Computed values

[SG4] tellurium trioxide [R-3c]: calculated bandgap = 1.34 eV; vs observed: band gap 3.25 eV (VF3-type rhombohedral (phase I, beta-TeO3), powder)
[HSE06] Zn2In2As2SeS [Pm], +2.25% shear strain between [100] and [010]: calculated bandgap = 0.94 eV
[PET-OMAD-S (machine-learned potential)] LaTaN2O [Fmmm], +1% biaxial strain in the (100) plane: average volume per atom = 13.2 Å³/atom
[r2SCAN] magnesium germanium nitride [R-3m]: Debye temperature from elastic constants = 844.1 K
[r2SCAN] copper zinc germanium selenide [C2]: average volume per atom = 21.8 Å³/atom; vs observed: Cu2ZnGeSe4 (I-42m): volume 21.73 Å³/atom (diffraction)
[PET-OMat-S (machine-learned potential)] NaMg2AlSeS3 [Cm], -2% biaxial strain in the (010) plane: elastic strain energy = 2.831 meV per atom, mean in-plane stress σ_∥ (positive = tensile) = -0.924 GPa
[r2SCAN] scandium indium gallium oxide Sc2InGaO6 [R3], +0.75% uniaxial strain along [11-20]: average transverse strain = -0.257 %
[HSE06] copper tin tungsten sulfide Cu6SnWS8 [F-43m]: calculated bandgap = 1.66 eV
[r²SCAN+rVV10] hexagonal Ge2Bi2Te5 [P-3m1], -0.8% biaxial strain in the (0001) plane: cell parameter a = 4.270 Å, lattice parameter c = 17.62 Å, theoretical density = 7.168 g/cm3, mean distance to the closest neighbouring atom = 3.004 Å, minimum distance from Bi to its nearest neighbors = 3.038 Å, distance from bismuth to the furthest atom in its first coordination sphere = 3.259 Å; vs observed: unstrained Ge2Bi2Te5 (trigonal, P-3m1): a = 4.286, c = 17.35 Å, density 7.244 g/cm³ (from X-ray cell)
[r2SCAN] InGeBi [Pnma], on the lattice of InSnBi: mean distance to the closest neighbouring atom = 2.941 Å, ⟨d_NN⟩ (Ge site, 10-fold coordination) = 3.370 Å
[SevenNet-0 (machine-learned potential)] magnesium orthostannate [Cmc21]: ΔE_f = -2.23 eV/atom
[HSE12s] GaAl2N2As [P3m1]: D(E) averaged from about 0.4 eV below to about 0.4 eV above E_F = 0.088 states/eV per atom
[r2SCAN] titanium molybdenum iridium oxide TiMoIrO9 [P4mm] (remark: doubtful): magnetic moment per atom = 0.03 Bohr magnetons per atom
[PBEsol] manganese telluride [R-3m]: D(E) averaged from about 0.4 eV below to about 0.4 eV above E_F = 0.437 states/eV per atom, largest local magnetic moment (spin contribution) = 3.997 μB; vs observed: MnTe (NiAs type, P63/mmc): ordered moment 5 μB (for Mn)
[EAM (force field)] intermetallic Co3Pt4Cu5 [P3m1], +0.75% uniaxial strain along [11-20]: average volume per atom = 12.8 Å³/atom
[HSE06+D3] C18H12Br4 [P-1], +2.4% biaxial strain in the (001) plane: calculated bandgap = 2.26 eV
[HSE03+SOC] Ir2Rh4Al3Cd3 [Pmmm]: calculated bandgap = 0.00 eV
[AM05] intermetallic FePt4Zn [P4/mmm]: D(E) averaged from about 0.2 eV below to about 0.2 eV above E_F = 0.595 states/eV per atom, degree of spin polarisation around E_F = -18.67 %, largest local magnetic moment (spin contribution) = 2.920 μB
[HSE06] intermetallic Fe14AlSn [Cmmm], +2% biaxial strain in the (010) plane, other dimensions held: calculated bandgap = 0.00 eV
[r2SCAN] intermetallic Nb3Cr2Mo4 [P-3m1]: theoretical density = 9.181 g/cm3, mean distance to the closest neighbouring atom = 2.669 Å, cell parameter a = 4.436 Å, lattice parameter c = 8.136 Å, ⟨d_NN⟩ (Cr site, 14-fold coordination) = 2.891 Å
[PET-OMat-S (machine-learned potential)] potassium hafnium telluride KHfTe2 [R3m]: lowest Γ-point phonon frequency excluding acoustic modes (imaginary reported as negative) = 83.72 cm-1
[LDA] wilkmanite (trinickel tetraselenide): average volume per atom = 15.5 Å³/atom; vs observed: volume 16.79 Å³/atom (diffraction)
[LDA] RuN3O3I [P63mc], on the lattice of RuN3O3Br (remark: doubtful): m_e* = 6.73 m_e
[LDA] GeSeO [P31]: average volume per atom = 19.9 Å³/atom